DFT results

| Compound | Symmetry | Case | Theory | Remark | Result | measured |
|---|---|---|---|---|---|---|
| monoclinic MoPb3S6Se2 | C2/m | - | PET-MAD-S 1.6 (machine-learned potential) | - | softest optical mode frequency at q = 0 (negative if unstable) -34.01 cm⁻¹ | - |
| rhombohedral MnPtTe | R3m | -0.5% uniaxial deformation along [1-100] | HSE06 hybrid DFT | - | calculated electronic band gap 0.00 eV | - |
| cubic BaLa2O4 | Fd-3m | - | DD-RSH-CAM | - | calculated electronic band gap 6.04 eV | - |
| triclinic Cu2CaGeS2Te2 | P1 | - | SevenNet-l3i5 (machine-learned potential) | without LO-TO splitting | top zone-centre optical mode 317 cm⁻¹ | - |
| trigonal Cd3Mg3SSe5 | P3m1 | - | DFT (PBEsol) | doubtful | average high-frequency dielectric constant 5.876; zero-frequency electronic refractive index (directional average) 2.424 | - |
| cubic Pt7Al | Fm-3m | - | r2SCAN meta-GGA | - | volumetric mass density 19.20 g/cm3; average nearest-neighbor distance 2.772 Å; a-axis lattice constant 7.840 Å; avg. NN distance at the Pt site (12 neighbors) 2.772 Å | - |
| ZnCrO2 | Cmmm | - | HSE06 hybrid DFT | doubtful: it includes the strain energy of another functional's geometry | formation energy from the elements -1.57 eV atom⁻¹ | - |
| cubic manganese telluride | F-43m | (111)-plane biaxial strain: -1.5% | DFT-LDA | doubtful | magnetocrystalline anisotropy energy E_MCA (positive favors an easy axis) 0.100 meV per atom | - |
| rhombohedral Pb2SeBr2 | R-3m | - | HLE17 | - | average electron effective mass 0.38 mₑ | - |
| cubic PuRh3 | Pm-3m | (111)-plane biaxial strain: +1.2% | PET-OMat-S (machine-learned potential) | - | atomic volume 16.6 Å³/atom | unstrained PuRh3 (Pm-3m): volume = 16.51 Å³/atom (diffraction) |
| tetragonal Ta2Co3Al3 | P4mm | - | r2SCAN meta-GGA | - | formation energy from the elements -0.19 eV atom⁻¹ | - |
| monoclinic TaCo | P2_1/m | - | DFT (PBEsol) | doubtful: it relaxed to a cell whose proportions differ from the given one's by over 8% | bulk elastic modulus 249 GPa | - |
| cubic ZrCu4Cd | F-43m | - | HSE06 hybrid DFT | - | bulk elastic modulus 125 GPa | - |
| tetragonal strontium lanthanum aluminate | I4mm | - | r2SCAN meta-GGA | - | softest optical mode frequency at q = 0 (negative if unstable) 122.7 cm⁻¹; average high-frequency dielectric constant 4.008; zero-frequency electronic refractive index (directional average) 2.002; linear birefringence (e-ray index minus o-ray index) 0.017 | SrLaAlO4 (alloy, I4/mmm): refractive index = 1.9754 (in the basal plane, ellipsometry at 488 nm); SrLaAlO4 (tetragonal, I4/mmm): electronic permittivity = 4.2 (along c, infrared reflectance) |
| triclinic CaAg2PbSSe3 | P1 | at p = 1.5 GPa | r2SCAN meta-GGA | - | electronic DOS in a window of about ±0.2 eV centered on the Fermi energy 0.450 states/eV per atom | - |
| VFe | P4/nmm | - | r2SCAN-L | doubtful | calculated electronic band gap 0.00 eV | - |